r²SCAN+rVV10 predicts that trigonal HfVS2Te2 (No. 164) has a volume of 23.0 Å³/atom.
r²SCAN+rVV10 gives rhombohedral LiScSn2O6 (No. 146) ([0001] axis strained uniaxially by +2.4%) a volume of 11.5 Å³/atom.
DFT (r2SCAN) predicts that CsK3Au2P2 (Pm) has a volume of 30.1 Å³/atom.
AM05 predicts that trigonal SrCa2P2 (No. 164) has a volume of 28.1 Å³/atom.
PET-OMAD-S (machine-learned potential) gives cubic TaZnRhAl (No. 216) a volume of 14.8 Å³/atom.
DFT-PBEsol predicts that tetragonal Sr4MgO5 (No. 139) has a volume of 15.6 Å³/atom.
PET-OMAD-S (machine-learned potential) predicts that tetragonal HfZr3Pd2 (No. 99) has a volume of 19.3 Å³/atom.
DFT-PBEsol gives TaWMo4 (Cmmm) (-3% biaxial strain in the (010) plane) a volume of 15.1 Å³/atom.
DFT-PBEsol predicts that NaBa2AgBr6 (R3) has a volume of 33.5 Å³/atom.
hybrid DFT (HSE06) predicts that tetragonal Zn3TeN4 (No. 121) has a volume of 12.6 Å³/atom.
LAK gives tetragonal Li2Na2SeTe (No. 99) a volume of 24.7 Å³/atom.
MACE-MPA-0+D3(BJ) (machine-learned potential) predicts that monoclinic Cs2SrMg2S4 (No. 12) (+0.8% equibiaxial strain in (001)) has a volume of 29.5 Å³/atom.
SevenNet-l3i5 (machine-learned potential) gives orthorhombic PtSi a volume of 15.4 Å³/atom. When PtSi (Pnma) is measured, the volume is 14.79 Å³/atom (diffraction).
PET-OMat-S (machine-learned potential) predicts that B2 TiCo (+1% equibiaxial strain in (110)) has a volume of 13.4 Å³/atom.
DFT (LDA) predicts that rhombohedral Nb2CSb (No. 166) has a volume of 15.6 Å³/atom.
DFT-PBEsol predicts that cubic NiAgIn (No. 216) has a volume of 17.9 Å³/atom.
MACE-MPA-0 (machine-learned potential) gives tetragonal LaCoNiAs2 (No. 119) ([001] axis strained uniaxially by -2%) a volume of 17.2 Å³/atom.
DFT (r2SCAN) predicts that orthorhombic SrLaPt2Ge6 (No. 38) has a volume of 20.4 Å³/atom.
revTPSS gives orthorhombic VWCuPt (No. 47) a volume of 13.6 Å³/atom.
rVV10 predicts that orthorhombic Ti2MoGe2Si4 (No. 21) has a volume of 14.8 Å³/atom.
r²SCAN+rVV10 gives SiO2 (Pnma) a volume of 8.3 Å³/atom. In experiments on SiO2 (P3121), the volume is 12.58 Å³/atom (diffraction).
DFT-PBEsol gives trigonal LaMgNi2Ga2 (No. 164) (under 6 GPa) a volume of 16.6 Å³/atom.
HSE06+D3(BJ) predicts that monoclinic C2F6S (No. 11) (under 4 GPa) has a volume of 11.5 Å³/atom.
DFT (r2SCAN) gives NbRhSi (F-43m) a volume of 16.9 Å³/atom. Experiment gives NbRhSi (Pnma) a volume of 14.48 Å³/atom (diffraction).
DFT-PBEsol gives Hf2RuAl3 (R-3m) a volume of 16.4 Å³/atom.
DFT (LDA) predicts that RbK2ScCl6 (R-3) (+1.5% uniaxial strain along [11-20]) has a volume of 29.2 Å³/atom.
DFT-PBEsol predicts that ilmenite-type MgSiO3 ([0001] axis strained uniaxially by +4.5%) has a volume of 9.1 Å³/atom. Experimentally, unstrained MgSiO3 (R-3) has a volume of 8.75 Å³/atom (diffraction).
DFT-PBEsol predicts that tetragonal BaZnIn3 (No. 107) has a volume of 26.5 Å³/atom.
PET-MAD-S 1.6 (machine-learned potential) gives Ta3Nb5Au2 (Amm2) (at 8 GPa) a volume of 17.0 Å³/atom.
DFT (r2SCAN) gives tetragonal Ir3Si2Al (No. 123) a volume of 13.3 Å³/atom.
DFT (r2SCAN) predicts that SrThBr6 (R-3) has a volume of 38.0 Å³/atom.
DFT-PBEsol gives KGaH (R-3m) a volume of 21.1 Å³/atom.